PET-MAD-S 1.6+D3(BJ) (machine-learned potential) run on ZnTe in R-3m finished: cell volume per atom = 27.4 Å^3/atom [measured: ZnTe (F-43m): volume 28.08 Å³/atom (diffraction)]
r²SCAN run on Li-Hf-Zn-In compound Li₂HfZn₂In in #139 finished: formation energy per atom = -0.19 eV atom⁻¹
r2SCAN+D3(BJ) run on zinc metagermanate in #2, on the lattice of ZnTiO3 (remark: without LO-TO splitting) finished: maximum zone-center phonon frequency (no LO-TO splitting) = 815 1/cm
BEEF-vdW run on orthorhombic gadolinium scandate, -3% uniaxial strain along [001] finished: magnetic moment = 1.40 Bohr magnetons per atom
r²SCAN run on Ni4Mn3Cu in Fmm2 finished: volumetric mass density = 7.992 g/cc, ⟨d_NN⟩ = 2.471 Å, lattice parameter a = 5.227 Å, lattice parameter b = 7.257 Å, length of lattice vector c = 10.15 Å, mean bond length at the Cu site for 12-fold coordination = 2.576 Å
HSE06 run on LiCa4B3N6 in Im-3m finished: theoretical lowest direct bandgap = 4.173 eV
r²SCAN run on low-temperature orthorhombic sodium cyanide in #59 finished: theoretical lowest direct bandgap = 5.885 eV
PBEsol run on Ba₂MgCdZn₂Se₆ in #12 finished: formation energy per atom = -1.19 eV atom⁻¹